First-principles data

cubic perovskite CsPbBr3
functional: SevenNet-0 (machine-learned potential)
E_f: -1.42 eV atom⁻¹

tetragonal MoB
functional: r2SCAN
average volume per atom: 10.3 A^3/atom
lab value: volume 10.23 Å³/atom (diffraction)